DFT results

According to DFT-HSE06, the (100) surface of orthorhombic MgSiN$_2$ (outermost layer N, subsurface MgSi, N and N, from the bulk band edges) has an ionization potential (IP) of 6.2 eV. According to DFT-r2SCAN, the (010) surface of AgCuPO4 (Pbca) (ending in AgCuO2 over O, from the bulk band edges) has an ionization potential (IP) of 7.0 eV. According to r²SCAN+rVV10, the (20$\bar{1}$) surface of monoclinic Ag$_2$CdGeTe$_2$Se$_2$ (C2) (outermost layer Ag, subsurface Se, from the bulk band edges) has an ionization potential (IP) of 5.6 eV. According to DFT-HSE06, the (311) surface of cubic TiV$_2$O$_4$ (Fd$\bar{3}$m) (outermost layer 4 O, subsurface Ti, 3 V, Ti, 4 O and V, from the bulk band edges) has an ionization potential (IP) of 4.3 eV. According to DFT-HSE06, the (100) surface of La2WO6 (Pmn21) (ending in 2 O over La2WO2, from the bulk band edges) has an ionization potential (IP) of 8.3 eV. According to DFT-HSE06, the (110) surface of cubic Zn$_3$BeSe$_4$ (P$\bar{4}$3m) (outermost layer Se, subsurface 2 Zn, from the bulk band edges) has an ionization potential (IP) of 6.3 eV. At the DFT-r2SCAN level, the (011) surface of orthorhombic Li$_3$AuS$_2$ (Ibam) (outermost layer a half-occupied layer of Li, subsurface S, from the bulk band edges) shows an ionization potential (IP) of 5.2 eV. At the DFT-HSE06 level, the (001) surface of AgMnSnS4 (Imma) (ending in Ag over 2 S, from the bulk band edges) shows an ionization potential (IP) of 6.0 eV. At the DFT-HSE06 level, the (001) surface of CuCr2O4 (I41/amd) (ending in Cu over Cr2O4, from the bulk band edges) shows an ionization potential (IP) of 5.9 eV. In experiments on WS2 (R3m), the ionisation energy is 5.74 eV (film, 1 layer). At the DFT-HSE06 level, the (0001) surface of hexagonal WS$_2$ (P$\bar{6}$m2) (outermost layer S, subsurface W, from the bulk band edges) shows an ionization potential (IP) of 5.7 eV. At the r²SCAN+rVV10 level, the (101) surface of triclinic C$_{12}$H$_{24}$Br$_2$FeN$_{24}$O$_6$ (P$\bar{1}$) (outermost layer N (out of 4 N), subsurface H (out of HN$_2$), C, N (out of HNBr) and H, from the bulk band edges) shows an ionization potential (IP) of 4.8 eV. According to DFT-HSE06, the (010) surface of monoclinic Sr$_2$Mn(PO$_4$)(P$_2$O$_7$) (P2$_1$/c) (outermost layer Sr (out of SrMnPO$_3$), subsurface O, O (out of PO$_3$), O, PO$_2$ (out of PO$_3$), MnPO (out of SrMnPO) and 2 O, from the bulk band edges) has an ionization potential (IP) of 7.5 eV. According to DFT-r2SCAN, the (100) surface of orthorhombic TcP$_3$ (Pnma) (outermost layer P, subsurface Tc, from the bulk band edges) has an ionization potential (IP) of 5.1 eV. At the r²SCAN+rVV10 level, the (101) surface of monoclinic Zn$_3$Te$_2$Se (Cc) (outermost layer Zn, subsurface ZnTe$_2$Se, from the bulk band edges) shows an ionization potential (IP) of 5.5 eV. According to DFT-r2SCAN, the (101) surface of triclinic K$_4$SnO$_4$ (P$\bar{1}$) (outermost layer K, subsurface K and O, from the bulk band edges) has an ionization potential (IP) of 3.5 eV. According to r²SCAN+rVV10, the (11$\bar{1}$) surface of monoclinic Rb$_3$BP$_2$ (C2/c) (outermost layer Rb, subsurface P, from the bulk band edges) has an ionization potential (IP) of 3.0 eV.